DFT results

Within PET-OMat-S (machine-learned potential), MgMnZn (P4/nmm) (remark: doubtful: it relaxed to a cell whose proportions differ from the given one's by over 8%) is found to have a bulk modulus K of 57 GPa.

HgSbAs (R3m) was studied in HSE06+D3(BJ), where its calculated energy band gap equals 0.00 eV.

Within r2SCAN meta-GGA, Hg3Zn3Se4Te2 (P3m1) (+3% biaxial strain in the (0001) plane) is found to have a strain perpendicular to the (0001) plane of -2.183 %.

YHf4Co5 (P4/mmm) was studied in PET-OMat-S (machine-learned potential), where its bulk modulus K equals 131 GPa.

Within DFT (PBEsol), Sn$_3$PbO$_8$ (Pm) (-1% biaxial strain parallel to (001)) is found to have a median optical transition energy of 7.115 eV, a strain-induced change in total energy of 1.599 meV per atom and a mean in-plane stress (negative in compression) of -2.000 GPa.

Within HSEsol, Mn$_6$Fe$_3$Co$_2$Ni (Cm) (ordered, space group Cm, 33% unlike pairs) is found to have an average DOS within approximately ±0.4 eV of the Fermi level of 0.824 states/eV per atom.

GdScSi (I4/mmm) (+4.5% biaxial strain in the (001) plane) was studied in MACE-MPA-0 (machine-learned potential), where its cell volume per atom equals 24.5 A^3/atom.

Sc$_3$Al (Pm$\bar{3}$m) (same cell size and shape as Sc$_3$Sn) was studied in SevenNet-0 (machine-learned potential), where its bulk modulus K equals 50 GPa.

Within DFT-LDA, delafossite CuInO2 (R-3m) is found to have a cell volume per atom of 13.4 A^3/atom. In experiments on it, the volume is 13.60 Å³/atom (diffraction).

ordered Hf$_{0.5}$Zr$_{0.25}$Ti$_{0.25}$N (Pmmm) was studied in r2SCAN meta-GGA, where its heat of formation equals -1.89 eV/atom.

ordered CdS$_{0.2}$Se$_{0.2}$Te$_{0.6}$ (R3m) was studied in PET-MAD-S 1.6 (machine-learned potential) (remark: without LO-TO splitting), where its highest phonon wavenumber at q = 0 (without LO–TO splitting) equals 264 cm^-1.

Within DD-PBE0, C$_4$H$_3$BrN$_2$ (P2$_1$/c) (at 2 GPa) is found to have a calculated energy band gap of 5.47 eV.

Sr2Ti2P2OF2 (I4/mmm) was studied in r2SCAN meta-GGA, where its cell volume per atom equals 17.0 A^3/atom.

Within r2SCAN meta-GGA, Fe$_2$ScO (I4$_1$/amd) (same cell size and shape as Fe$_2$InO) is found to have an average DOS within approximately ±0.2 eV of the Fermi level of 0.803 states/eV per atom and a largest atomic spin magnetic moment of 2.459 μ_B.

Within WC, CoAsS (Pmn2$_1$) is found to have an average DOS within approximately ±0.2 eV of the Fermi level of 0.091 states/eV per atom.

Within DFT-LDA, C$_2$N$_2$Te$_3$ (Pnma) (remark: doubtful: it includes the strain energy of another functional's geometry) is found to have a heat of formation of 0.66 eV/atom.